Computed values

formula, space group, system, expt., method, remark, result
LaAgO2, No. 166, -, -, DD-r2SCANH with spin-orbit coupling, -, "bandgap difference (lowest direct − fundamental, DD-r2SCANH) 1.04 eV"
NaBrO3, No. 198, -, -, hybrid DFT (HSE06), -, calculated lowest direct bandgap 6.35 eV
Rb2Na4Zn2O5, No. 12, -, -, DFT (r2SCAN), -, net spin moment 0.00 μB/atom
zircon-type YVO4, -, -, band gap 3.8 eV, hybrid DFT (HSE06), -, calculated bandgap energy 4.49 eV
Na3Sc7S12, P2/m, -, -, DFT (r2SCAN), -, E_f -2.08 eV/atom
Ba3Nb2O7, No. 139, "wavelength: 633, thickness: 200", -, "PBEsol, for the best-conducting or the mean polarisation", -, energy of the lowest-lying plasmon mode for the most conducting or the mean polarization 1.91 eV
NdLuO2Br2, P4mm, -, -, r2SCAN+rVV10, 4f levels left out, calculated bandgap energy 4.45 eV
trigonal SbI3, -, -, formation enthalpy -100.4 kJ/mol (298 K), r2SCAN+D4, -, E_f -0.37 eV/atom
TlTa2S4, No. 166, -, -, r2SCAN+rVV10, -, "largest principal plasma frequency 4.18 eV; ħω_p,max − ħω_p,min 3.56 eV"
SrS2, No. 127, -, -, "r2SCAN, quasi-harmonic to first order", -, mean linear thermal expansion coefficient at 300 K from r2SCAN 15.1 10⁻⁶/K; r2SCAN average linear TEC in the range 300–1000 K 15.7 10⁻⁶/K; r2SCAN Grüneisen parameter γ at 300 K 1.47
SrCdGe2O6, No. 146, -, -, hybrid DFT (HSE06), -, calculated bandgap energy 3.81 eV
ScVSi, P4/nmm, -, -, DFT (r2SCAN), -, average volume per atom 16.6 Å³/atom